compound  space group  system  functional  remark  result  experimental value
cubic Ag3SO4F  P-43m  -  GGA-PBEsol  -  second-order elastic constant C44 3.66 GPa; ν (Hill average) 0.475; polycrystalline longitudinal elastic wave velocity vl 3.685 km/s; transverse acoustic velocity vT in polycrystalline form 0.810 km/s; Debye temperature (elastic) 115.7 K  -
tetragonal Ta4Re  I4/m  -  PET-OMat-S (machine-learned potential)  -  second-order elastic constant C44 77.41 GPa; ν (Hill average) 0.347; polycrystalline longitudinal elastic wave velocity vl 4.254 km/s; transverse acoustic velocity vT in polycrystalline form 2.061 km/s; Debye temperature (elastic) 265.5 K  -
rhombohedral FrCrTe2  R-3m  constrained to the FrCrSe2 lattice  r²SCAN  -  second-order elastic constant C44 51.17 GPa; max. atomic spin moment ms 3.146 μ_B; ν (Hill average) 0.319; polycrystalline longitudinal elastic wave velocity vl 3.998 km/s; transverse acoustic velocity vT in polycrystalline form 2.061 km/s; Debye temperature (elastic) 228.3 K  -
rhombohedral ZrGeO4  R-3m  -  rigid-ion Morse (force field)  -  second-order elastic constant C44 251.0 GPa; ν (Hill average) 0.369; polycrystalline longitudinal elastic wave velocity vl 7.911 km/s; transverse acoustic velocity vT in polycrystalline form 3.603 km/s; Debye temperature (elastic) 560.2 K  -
tetragonal Ti5Rh3  P4/mmm  -  MACE-MPA-0 (machine-learned potential)  -  second-order elastic constant C44 72.83 GPa; ν (Hill average) 0.350; polycrystalline longitudinal elastic wave velocity vl 6.073 km/s; transverse acoustic velocity vT in polycrystalline form 2.918 km/s; Debye temperature (elastic) 394.1 K  -
cubic HfAgZn2  Fm-3m  -  HSE12  -  second-order elastic constant C44 62.58 GPa; ν (Hill average) 0.329; polycrystalline longitudinal elastic wave velocity vl 3.975 km/s; transverse acoustic velocity vT in polycrystalline form 2.006 km/s; Debye temperature (elastic) 261.9 K  -
Ta3Mn2Pd  P4/mmm  -  MACE-MPA-0 (machine-learned potential)  -  second-order elastic constant C44 68.22 GPa; ν (Hill average) 0.342; polycrystalline longitudinal elastic wave velocity vl 4.691 km/s; transverse acoustic velocity vT in polycrystalline form 2.298 km/s; Debye temperature (elastic) 310.1 K  -
tetragonal Mg2ZrCu  I4/mmm  -  EAM (force field)  -  second-order elastic constant C44 52.95 GPa; ν (Hill average) 0.340; polycrystalline longitudinal elastic wave velocity vl 5.219 km/s; transverse acoustic velocity vT in polycrystalline form 2.572 km/s; Debye temperature (elastic) 322.9 K  -
rhombohedral Co3Ni4  R3  -  MEAM (force field)  -  second-order elastic constant C44 79.45 GPa; ν (Hill average) 0.307; polycrystalline longitudinal elastic wave velocity vl 6.000 km/s; transverse acoustic velocity vT in polycrystalline form 3.166 km/s; Debye temperature (elastic) 473.7 K  -
cubic Sc3Al  Pm-3m  constrained to the Sc3Sn lattice  GGA-PBEsol  -  second-order elastic constant C44 48.59 GPa; ν (Hill average) 0.214; polycrystalline longitudinal elastic wave velocity vl 6.022 km/s; transverse acoustic velocity vT in polycrystalline form 3.633 km/s; Debye temperature (elastic) 427.3 K  -
tetragonal WCo2Ni  P4/mmm  -  SevenNet-0 (machine-learned potential)  -  second-order elastic constant C44 114.2 GPa; ν (Hill average) 0.349; polycrystalline longitudinal elastic wave velocity vl 5.472 km/s; transverse acoustic velocity vT in polycrystalline form 2.634 km/s; Debye temperature (elastic) 387.4 K  -
hexagonal KBaAs  P-62m  constrained to the KBaSb lattice  r²SCAN  -  second-order elastic constant C44 5.29 GPa  -
tetragonal InTaNi2  P4/mmm  constrained to the AlTaNi2 lattice  PET-OMat-S (machine-learned potential)  -  second-order elastic constant C44 143.6 GPa; ν (Hill average) 0.385  -
B2 CoAl  -  -  DFT-LDA  -  second-order elastic constant C44 161.9 GPa; ν (Hill average) 0.248; polycrystalline longitudinal elastic wave velocity vl 7.548 km/s; transverse acoustic velocity vT in polycrystalline form 4.368 km/s; Debye temperature (elastic) 652.4 K  Debye temperature = 630 K (calorimetric, adiabatic low-temperature calorimetry)
tetragonal SrIn2S4  I422  -  PET-MAD-S 1.6 (machine-learned potential)  -  second-order elastic constant C44 15.78 GPa; ν (Hill average) 0.267; polycrystalline longitudinal elastic wave velocity vl 3.865 km/s; transverse acoustic velocity vT in polycrystalline form 2.179 km/s; Debye temperature (elastic) 242.8 K  -
rhombohedral MnAl2TiO6  R3  -  GGA-PBEsol  not the ground state  second-order elastic constant C44 90.36 GPa; max. atomic spin moment ms 4.030 μ_B; ν (Hill average) 0.297; polycrystalline longitudinal elastic wave velocity vl 8.754 km/s; transverse acoustic velocity vT in polycrystalline form 4.704 km/s; Debye temperature (elastic) 739.8 K  -
Co3Pt2Fe3  R-3m  -  EAM (force field)  -  second-order elastic constant C44 70.76 GPa; ν (Hill average) 0.350; polycrystalline longitudinal elastic wave velocity vl 5.221 km/s; transverse acoustic velocity vT in polycrystalline form 2.511 km/s; Debye temperature (elastic) 371.5 K  -
tetragonal Cd5Cu3  I4mm  -  PET-MAD-S 1.6 (machine-learned potential)  -  second-order elastic constant C44 15.46 GPa; ν (Hill average) 0.429; polycrystalline longitudinal elastic wave velocity vl 3.221 km/s; transverse acoustic velocity vT in polycrystalline form 1.136 km/s; Debye temperature (elastic) 149.3 K  -
rhombohedral Co2Ni2Cu  R3m  -  EAM (force field)  -  second-order elastic constant C44 61.56 GPa; ν (Hill average) 0.309; polycrystalline longitudinal elastic wave velocity vl 5.412 km/s; transverse acoustic velocity vT in polycrystalline form 2.843 km/s; Debye temperature (elastic) 423.5 K  -
rhombohedral SrTiH4  R-3m  -  PET-MAD-S 1.6 (machine-learned potential)  -  second-order elastic constant C44 52.88 GPa; ν (Hill average) 0.223; polycrystalline longitudinal elastic wave velocity vl 5.889 km/s; transverse acoustic velocity vT in polycrystalline form 3.515 km/s; Debye temperature (elastic) 525.7 K  -
BaCdPt  P4/nmm  -  SOGGA  -  second-order elastic constant C44 24.44 GPa; ν (Hill average) 0.335; polycrystalline longitudinal elastic wave velocity vl 2.813 km/s; transverse acoustic velocity vT in polycrystalline form 1.402 km/s; Debye temperature (elastic) 158.7 K  -
tetragonal Ti5Mo4Ni  P4/mmm  -  MACE-MPA-0 (machine-learned potential)  -  second-order elastic constant C44 8.13 GPa; ν (Hill average) 0.432; polycrystalline longitudinal elastic wave velocity vl 4.601 km/s; transverse acoustic velocity vT in polycrystalline form 1.593 km/s; Debye temperature (elastic) 216.3 K  -
trigonal Cd4HgZnSe6  P3m1  -  Stillinger-Weber (force field)  -  second-order elastic constant C44 24.31 GPa; ν (Hill average) 0.282; polycrystalline longitudinal elastic wave velocity vl 3.893 km/s; transverse acoustic velocity vT in polycrystalline form 2.144 km/s; Debye temperature (elastic) 237.6 K  -
Y2Pt4CdGa  P-3m1  -  PET-OMat-S (machine-learned potential)  -  second-order elastic constant C44 38.85 GPa; ν (Hill average) 0.365; polycrystalline longitudinal elastic wave velocity vl 3.728 km/s; transverse acoustic velocity vT in polycrystalline form 1.718 km/s; Debye temperature (elastic) 213.1 K  -